Computed values

HfUN2 (space group #166)
functional: r²SCAN
remark: the magnetic order is undecided
highest magnetic moment on any atom: 1.63 μB
saturation magnetization: 0.47 T
spin polarization ratio at the Fermi energy (absolute value): 8 %
FM stabilisation energy against the most favourable competing order: 4 meV per magnetic atom

SnCo2Er2 (space group #71)
functional: r²SCAN
remark: 4f moments left out
highest magnetic moment on any atom: 1.31 μB
saturation magnetization: 0.18 T
spin polarization ratio at the Fermi energy (absolute value): 44 %
FM stabilisation energy against the most favourable competing order: 20 meV per magnetic atom

Ru9CoTc3 (space group #6)
functional: r²SCAN
remark: the magnetic order is undecided
highest magnetic moment on any atom: 1.82 μB
saturation magnetization: 0.13 T
spin polarization ratio at the Fermi energy (absolute value): 1 %
FM stabilisation energy against the most favourable competing order: 4 meV per magnetic atom

CuTi5 (space group #65)
functional: r²SCAN
highest magnetic moment on any atom: 1.16 μB
saturation magnetization: 0.00 T
spin polarization ratio at the Fermi energy (absolute value): 0.00 %
FM stabilisation energy against the most favourable competing order: -31 meV per magnetic atom

scheelite TaGdO4
functional: r²SCAN
highest magnetic moment on any atom: 6.89 μB
saturation magnetization: 0.00 T
FM stabilisation energy against the most favourable competing order: -1 meV per magnetic atom
measured: TaGdO4 (C2/c): saturation moment per atom = 1.147 μB (powder, saturating magnetisation at 2 K and 9 T)

Al3Fe7 (space group #12)
functional: r²SCAN
highest magnetic moment on any atom: 2.69 μB
saturation magnetization: 1.62 T
spin polarization ratio at the Fermi energy (absolute value): 11 %
FM stabilisation energy against the most favourable competing order: 55 meV per magnetic atom

Gd3RuO7 (space group Cmcm)
functional: r²SCAN+rVV10
remark: the magnetic order is undecided
highest magnetic moment on any atom: 6.87 μB
saturation magnetization: 0.33 T
FM stabilisation energy against the most favourable competing order: -8 meV per magnetic atom

ordered Hf0.5Zr1.5C (space group #164)
functional: r²SCAN
highest magnetic moment on any atom: 0.06 μB
saturation magnetization: 0.00 T
spin polarization ratio at the Fermi energy (absolute value): 0.00 %
FM stabilisation energy against the most favourable competing order: -5 meV per magnetic atom

Au5Pd5Mn2 (space group #12)
functional: r²SCAN
highest magnetic moment on any atom: 4.27 μB
saturation magnetization: 0.57 T
spin polarization ratio at the Fermi energy (absolute value): 3 %
FM stabilisation energy against the most favourable competing order: 9 meV per magnetic atom

RhNi4La (space group #65)
functional: r²SCAN
highest magnetic moment on any atom: 0.62 μB
saturation magnetization: 0.29 T
spin polarization ratio at the Fermi energy (absolute value): 51 %
FM stabilisation energy against the most favourable competing order: 7 meV per magnetic atom

CuV5O12 (space group C2/m)
functional: r²SCAN
highest magnetic moment on any atom: 0.94 μB
saturation magnetization: 0.13 T

Ca3Fe2Si4O14 (space group P21/c)
functional: r²SCAN+U
highest magnetic moment on any atom: 3.87 μB
saturation magnetization: 0.00 T
FM stabilisation energy against the most favourable competing order: -6 meV per magnetic atom